First-principles data

revPBE gives Ru$_{5}$CoSi$_{2}$Ge (Amm2) (remark: doubtful: it includes the strain energy of another functional's geometry) a ΔE$_{f}$ of -0.18 eV per atom.
PBE gives NiAs-type MoN (P63/mmc) (+2% uniaxial strain along [1-100], other dimensions held) a nearest-neighbor distance averaged over all atoms of 2.188 Å, a shortest Mo nearest-neighbour distance of 2.188 Å and a longest Mo–X distance (X = first-shell neighbor) of 2.193 Å.
r²SCAN predicts that MoWN$_{2}$ (P$\bar{6}$) (cell parameters taken from ZrWN$_{2}$) has a nearest-neighbor distance averaged over all atoms of 2.069 Å and a mean first-shell distance at the Mo site of 2.193 Å.
MACE-MPA-0+D3(BJ) (machine-learned potential) gives SrMg$_{2}$As$_{2}$ (P$\bar{3}$m1) an average volume per atom of 24.4 Å³/atom.
rVV10 predicts that a 2D sheet of GeSb$_{2}$Se$_{4}$ (both in-plane lattice constants changed by +1.5%) (remark: doubtful) has a WF of 5.81 eV.
PBEsol gives H4FeO2Cl2 (C2/m) a net magnetic moment μ of 0.44 μB/atom. In experiments on it, the saturation moment per atom is 0.4722 μB (in a saturating field, 4 K, static-field magnetization).
PBE+D3(BJ) gives Zn$_{2}$SeTe (P3m1) an electron band mass of 0.10 m_e.
PBEsol gives Mn$_{6}$RuPtN$_{2}$ (P4/mmm) (biaxially strained by -0.75% in the (001) plane) (remark: doubtful) a density of states N(E) averaged over approximately E$_{F}$ ± 0.2 eV of 1.015 states/eV per atom, a spin polarisation near the Fermi level of 22.80 %, a maximum spin magnetic moment on a single atom of 3.064 Bohr magnetons, a strain energy per atom of 1.645 meV atom⁻¹ and a mean in-plane normal stress in the tension-positive convention of -1.856 GPa.
LDA predicts that TiMoS2Se2 (P3m1) (+0.5% uniaxial strain along [11-20]) (remark: doubtful: the average over energy may be far from the value at the Fermi level itself, and can even change the other way) has a density of states N(E) averaged over approximately E$_{F}$ ± 0.4 eV of 0.299 states/eV per atom.
PET-MAD-S 1.6 (machine-learned potential) gives Zn$_{2}$STe (P3m1) (under 0.5 GPa pressure) a lowest optical-branch frequency at the BZ center (negative for an imaginary mode) of 56.90 cm⁻¹.
PBE predicts that a 2D sheet of BN (both in-plane lattice constants changed by +1.6%) has a lowest optical-branch frequency at the BZ center (negative for an imaginary mode) of 806.1 cm⁻¹.
LAK predicts that MoSiC$_{2}$ (P$\bar{4}$m2) has a calculated E$_{g}$ of 0.00 eV.
PBEsol predicts that B2 KBr (under 8 GPa pressure) has a calculated smallest direct gap of 4.937 eV. In the lab, KBr (Fm-3m) at ambient pressure shows a band gap of 7.4 eV.
rSCAN predicts that Cs2TlInBr6 (Fm-3m) (at 1.5 GPa) has a calculated E$_{g}$ of 1.53 eV.
PBE gives emplectite (CuBiS$_{2}$) (remark: doubtful: the k-points may have missed a band edge, or a crossing of bands) an electron band mass of 0.48 m_e.
PBE0@PBE gives m-ZrO$_{2}$ a calculated smallest direct gap of 6.346 eV. In experiments on ZrO2 (P21/c), the smallest direct gap is 5.3 eV (monoclinic, electron energy loss spectroscopy).